crystal & symmetry & case & measured & theory & remark & result \\
\hline
CeZr$_3$ & Pm$\bar{3}$m & - & - & r²SCAN & - & volume per atom 24.4 Å³/atom \\
C$_2$GeSn$_3$ & Imm2 & - & - & r2SCAN+rVV10 & doubtful: it includes the strain energy of another functional's geometry & ΔH$_f$ 0.63 eV/atom \\
Bi$_2$Ga$_2$InP & I$\bar{4}$m2 & under biaxial strain of -1.5% in the (001) plane & - & r2SCAN+rVV10 & doubtful: the average over energy may be far from the value at the Fermi level itself, and can even change the other way & N(E) within ~0.2 eV of E$_F$ 0.104 states/eV per atom \\
GeSb$_4$Se$_8$Sn & R$\bar{3}$m & - & - & rVV10 & - & ΔH$_f$ -0.29 eV/atom \\
Ga5As4Sb & R3m & -1% biaxial strain in the (10-10) plane & - & GFN1-xTB (tight binding) & - & volume per atom 24.8 Å³/atom \\
GeO$_6$Si$_2$ & C2 & under biaxial strain of +2% in the (001) plane & - & rigid-ion Morse (force field) & - & volume per atom 14.3 Å³/atom \\
BiSe$_2$Tl & R$\bar{3}$m & - & - & HSE06@PBE & - & calculated band-gap energy 0.52 eV \\
La$_2$O$_6$PbTi & R$\bar{3}$ & under biaxial strain of +1.2% in the (0001) plane & - & LDA & - & calculated smallest valence-to-conduction band gap at the same k-point 2.086 eV \\
Se & Pm$\bar{3}$m & - & - & PBEsol & - & N(E) within ~0.2 eV of E$_F$ 0.473 states/eV per atom; average v$_F$ 16.54 10⁵ m/s \\
Ta3Mn3Sb2 & Pmm2 & - & - & rev-vdW-DF2 & - & N(E) within ~0.2 eV of E$_F$ 0.672 states/eV per atom; spin polarization around the Fermi energy 27.14 %; maximum site-projected spin moment 2.321 Bohr magnetons \\
K2PbGeO4 & C2 & - & - & PBEsol & - & static relative permittivity 14.0 \\
HfSiC2 & Pm & - & - & PBE & doubtful: the gap is so narrow that the bands may be inverted & direction-averaged hole mass m$_h$ (harmonic mean) 2.269 mₑ \\
InGaTe2 & I222 & - & - & PBE & - & largest Te–ligand distance in the first coordination shell 2.849 Å \\
rock salt PbSe & - & +3% [110] uniaxial strain & unstrained PbSe (rocksalt, Fm-3m): smallest direct gap = 0.29 eV (300 K, direct) & rev-vdW-DF2 & - & calculated smallest valence-to-conduction band gap at the same k-point 0.333 eV \\
HfPtSe$_6$Zr & P3m1 & - & - & PBE+D3(BJ) & - & volume per atom 23.0 Å³/atom \\
MgS$_2$SeZn$_2$ & P3m1 & under biaxial strain of -1.5% in the (0001) plane & - & HSE06@PBE & - & calculated smallest valence-to-conduction band gap at the same k-point 2.609 eV \\
Co$_2$Ge$_4$PdPt & Pm & - & - & PBEsol & - & N(E) within ~0.2 eV of E$_F$ 0.332 states/eV per atom \\
S$_2$SeZn$_3$ & P3m1 & under biaxial strain of +1.2% in the (11$\bar{2}$0) plane & - & PBE & - & lowest zone-center optical phonon frequency (negative if imaginary) 54.35 cm^-1 \\
NiCuAl & P3m1 & +3.6% biaxial strain in the (10-10) plane, other dimensions held & - & PBE & doubtful: it includes the strain energy of another functional's geometry & strain energy 0.354 meV per atom \\
BaMnO$_2$S & P4/mmm & - & - & CHGNet 0.3.0 (machine-learned potential) & without LO-TO splitting & ω$_{max}$(Γ) 333 cm^-1 \\
fct FePt & - & - & volume = 13.80 Å³/atom (diffraction) & RPBE & - & volume per atom 14.4 Å³/atom \\
wurtzite AsGa & P6$_3$mc & under biaxial strain of +1.5% in the (0001) plane & AsGa (P63mc): highest zone-centre phonon = 267 cm⁻¹ (nanostructure, Raman scattering at room temperature) & MACE-MPA-0 (machine-learned potential) & without LO-TO splitting & ω$_{max}$(Γ) 236 cm^-1 \\
cubic SZn & - & - & density = 4.1 g/cm³ (β (cubic), theoretical density), a = 5.409 Å (sphalerite (zinc blende)) & PBE & - & mass per unit volume 4.004 g/cc; average nearest-neighbor distance ⟨d$_{NN}$⟩ 2.359 Å; length of lattice vector a 5.447 Å; average distance from the Zn site to its 4 nearest neighbors 2.359 Å \\
CsCl-type ITl & Pm$\bar{3}$m & - & ITl (Cmcm): Debye temperature = 103 K (polycrystal, calorimetric, specific heat at 1.7-20 K) & LDA & - & polycrystalline Poisson's ratio ν (Hill average) 0.316; longitudinal acoustic velocity (polycrystalline average) 2.321 km/s; speed of sound (shear waves, polycrystal) 1.204 km/s; Debye temperature from elastic wave velocities 124.3 K \\